DFT results

We ran DFT (PBE) on Ta incorporated on the W sublattice (site 2 of 3) in Al2 C2 Ti1 W3 [P3m1] (1 in 12) and found that its DOS near E$_{F}$ (about ±0.4 eV) is 0.445 states/eV per atom.

We ran HSE06@PBE on Ta incorporated on the Mo sublattice in a sheet of molybdenum trioxide (MoO$_{3}$) (25% Ta) (remark: doubtful) and found that its CBM depth below vacuum is 7.6 eV.

We ran revTPSS on a neutral Cu-on-Zr antisite defect in Cu2 Zn1 Zr3 [Fd$\bar{3}$m] (24-atom cell) and found that its DOS near E$_{F}$ (about ±0.4 eV) is 0.966 states/eV per atom.

We ran DFT-LDA on Pt incorporated on the Au sublattice in Au1 Ga1 [Pnma] (25% Pt) and found that its DOS near E$_{F}$ (about ±0.4 eV) is 0.227 states/eV per atom.

We ran WC on AuZn [P63/mmc] (remark: doubtful: the k-mesh, or the interpolation on it, may be too coarse) and found that its DOS near E$_{F}$ (about ±0.4 eV) is 0.274 states/eV per atom.

We ran AM05 on O incorporated on the N sublattice (next to 6 Sc) in N5 Sc4 Y1 [C2/m] (1 in 15) and found that its calculated E$_{LUMO}$ − E$_{HOMO}$ is 0.000 eV.

We ran DFT (PBEsol) on a neutral H interstitial in lonsdaleite (carbon) [P6$_{3}$/mmc] (72-atom cell) and found that its total magnetization of the cell is 1 Bohr magnetons and its highest spin magnetic moment among all atomic sites is 0.132 Bohr magnetons.

We ran DFT (PBE) on Nb1 O4 W1(010) [Cmmm] (3.5 Å film) (remark: doubtful: it includes the strain energy of another functional's geometry) and found that its surface formation energy is 1.2 J/m².

We ran DFT (PBEsol) on N substituting for O in ceria (CeO2) [Fm-3m] (1 in 16) and found that its calculated maximum bandgap in the neighbourhood of the Fermi energy is 1.472 eV and its calculated E$_{LUMO}$ − E$_{HOMO}$ is 0.000 eV. As measured, undoped CeO2 (Fm-3m) has a band gap of 3.19 eV.

We ran r2SCAN meta-GGA on ordered Sn$_{0.5}$Ge$_{0.5}$(100) [Pmna] (4.3 Å film, hydrogen-capped) and found that its calculated E$_{gap}$ is 1.7 eV.

We ran DFT (PBEsol) on a neutral O vacancy in CsRbO [I-4m2] (under -0.5% of biaxial strain in the (001) plane, 24-atom cell) and found that its average displacement of first-nearest-neighbor atoms away from the defect site is 0.170 Å and its largest host-atom relaxation distance is 0.231 Å.

When Pd1 Si2 Ti1(100) [Pmn2$_{1}$] (3.9 Å film) is calculated with r²SCAN+rVV10 (remark: doubtful: it includes the strain energy of another functional's geometry), the surface formation energy is 1.5 J/m².

When Ca1 Ge2 Pd2 [I4/mmm] is calculated with vdW-DF-cx (remark: doubtful: it includes the strain energy of another functional's geometry), the formation energy is -0.7 eV/atom.

When Au2 Sc1(001) [I4/mmm] (13.2 Å film) is calculated with WC, the DOS near E$_{F}$ (about ±0.2 eV) is 0.715 states/eV per atom.

When Ga2 Ni1 Zn1(10$\bar{1}$0) [P$\bar{3}$m1] (13.3 Å film) is calculated with DFT (PBEsol), the surface formation energy is 1.0 J/m².

When B incorporated on the C sublattice in C1 N1 Zr2 [R$\bar{3}$m] (14.3% B) is calculated with DFT (PBEsol), the DOS near E$_{F}$ (about ±0.4 eV) is 0.253 states/eV per atom.

We ran TPSS on B2 Mo2 P2 Ta1 W3 [Pm] and found that its DOS near E$_{F}$ (about ±0.4 eV) is 0.520 states/eV per atom.

We ran HSE06+D3(BJ) on Li4 N2 Sr1(110) [I4$_{1}$/amd] (5.4 Å film) (remark: doubtful: the step to a band edge, which was taken from another method's bands, may not hold here) and found that its calculated lowest direct bandgap is 0.152 eV.

We ran DFT (PBEsol) on Mg incorporated on the K sublattice in rhombohedral potassium niobate [R3m] (1 in 7) and found that its unit cell dimension a is 5.625 Å, its length of lattice vector c is 6.937 Å, its average nearest-neighbor distance at the 12-coordinate dopant site is 2.743 Å and its ΔV/V (per-atom volumes) is -1.220 %.

When Hf1 N6 Nb1 Ti2 Zr2 [Amm2] is calculated with PET-MAD-S 1.6 (machine-learned potential), the average volume per atom is 11 Å³ per atom.

When InGa5N6 [P31m] is calculated with PW91, the calculated E$_{gap}$ is 1.5 eV.

When the (001) surface of HfZrO4 [P21/c] (10.7 Å film) is calculated with DFT (PBE), the ionization energy is 6.5 eV.

We ran DFT-LDA on TaNbO4 [Pmmm] and found that its DOS near E$_{F}$ (about ±0.4 eV) is 0.421 states/eV per atom.

When a neutral S interstitial in Mo2STe3 [P3m1] (24-atom cell) is calculated with rev-vdW-DF2 (remark: doubtful), the total magnetization of the cell is 0.124 Bohr magnetons and the highest spin magnetic moment among all atomic sites is 0.032 Bohr magnetons.

When tetragonal calcium titanate perovskite is calculated with MACE-MPA-0 (machine-learned potential), the average volume per atom is 12 Å³ per atom. Experimentally, it has a volume of 11.76 Å³/atom (298 K, diffraction).

When a neutral Se vacancy (site 1 of 5) in a sheet of Sn3SSe5 (27-atom cell, from the pure elements) is calculated with DFT (PBEsol), the E$_{f}$ is 1.3 eV.

We ran PBE0@PBE on a free-standing 2D crystal of antimony selenide (Sb$_{2}$Se$_{3}$) [Pnma] (2 layers) and found that its calculated lowest direct bandgap is 1.950 eV. Measurements on bulk Sb2Se3 (orthorhombic, Pnma) find a smallest direct gap of 1.17 eV (298 K).

When a neutral Ge-on-Rh antisite defect in B20 rhodium germanide [P2$_{1}$3] (32-atom cell, Rh-rich) is calculated with TPSS (remark: doubtful: it includes the strain energy of another functional's geometry), the E$_{f}$ is 3.9 eV.

We ran SevenNet-l3i5 (machine-learned potential) on a neutral vacancy on the Si sublattice (site 1 of 4) in Ge1 N4 Si2 [Pm] (28-atom cell, from the pure elements) and found that its E$_{f}$ is 10.9 eV.

We ran r2SCAN meta-GGA on the (100) surface of IrCoGeSi [P21] (13.8 Å film) and found that its calculated E$_{gap}$ is 0.0 eV.

We ran PET-MAD-S 1.6+D3(BJ) (machine-learned potential) on ordered InSe$_{0.5}$S$_{0.5}$ [R3m] and found that its polycrystalline shear modulus in the Voigt-Reuss-Hill approximation is 16.33 GPa, its VRH-averaged elastic modulus E is 41.72 GPa, its c$_{11}$ is 75.69 GPa, its c$_{12}$ is 26.97 GPa, its c$_{13}$ is 13.52 GPa and its c$_{33}$ is 40.06 GPa.

We ran r2SCAN meta-GGA on Ga incorporated on the Si sublattice (site 5 of 5) in ordered Sn$_{0.0625}$Ge$_{0.0625}$Si$_{0.875}$ [P$\bar{4}$2m] (1 in 28) (remark: doubtful: it includes the strain energy of another functional's geometry) and found that its substitution energy E$_{sub}$ is 0.5 eV.